According to hybrid DFT (HSE06), ordered Hg0.5Zn0.5S0.5Se0.5 [R3m, #160] (-3.6% uniaxial deformation along [0001]) has a calculated electronic band gap of 0.96 eV.
At the PET-MAD-S 1.6 (machine-learned potential) level, ordered Hg0.5Cd0.5Se0.5Te0.5 [R3m, #160] shows a formation energy of -0.45 eV/atom.
At the MACE-MPA-0 (machine-learned potential) level, YAl2N3 [Cmcm, #63] shows a formation energy of -1.09 eV/atom.
According to DFT-PBEsol, a 2D slab of ordered NbS1.5Se0.5 (remark: doubtful) has a WF of 6.00 eV.
According to GLLB-SC, CdZn2Se3 [P3m1] (+1.5% uniaxial strain along [11-20]) has an effective mass of electrons of 0.11 m0.
According to DFT-PBE, TlVCSn [P3m1, #156] has a formation energy of 0.96 eV/atom.
At the HSE06@PBE level, a 2D slab of BiBr3 shows an electron affinity (EA) of 3.89 eV.
According to DFT-PBE, Cd2SSe [R3m] (+1% biaxial strain in the (0001) plane) has a hole effective mass (harmonic mean over directions) of 0.229 m0, an energy difference ΔE with respect to the unstrained lattice of 1.183 meV atom⁻¹ and a mean in-plane stress (negative in compression) of 0.833 GPa.
According to WC, TiWO5 [Pmm2] has a formation energy of -2.51 eV/atom.
According to PET-MAD-S 1.6 (machine-learned potential), SnScSbS4 [I-4m2, #119] has a formation energy of -0.88 eV/atom.
According to SevenNet-0+D3(BJ) (machine-learned potential), CSiO4 [P-6m2, #187] has a formation energy of -1.72 eV/atom.
At the DFT-PBEsol level, In5N2P2As [I-4m2, #119] shows a formation energy of 0.02 eV/atom.
According to DFT-PBEsol, ordered SrW0.5Mo0.5O3 [Fm-3m, #225] has a net magnetization of 0.05 μB per atom.
At the HSE03 level, ordered Zr0.25Ti0.75O2 [P2/m, #10] shows a calculated direct gap E_g,dir of 3.261 eV.
Measurements on WS2 (R3m) find a volume of 17.74 Å³/atom (diffraction). According to DFT (LDA), 3R-WS2 [R3m] has a V/N of 17.0 Å³/atom.
According to DFT (LDA), ScSe [F-43m] has a DOS within ~0.2 eV of E_F of 0.699 states/eV per atom and a ⟨v_F⟩ of 3.984 10⁵ m/s.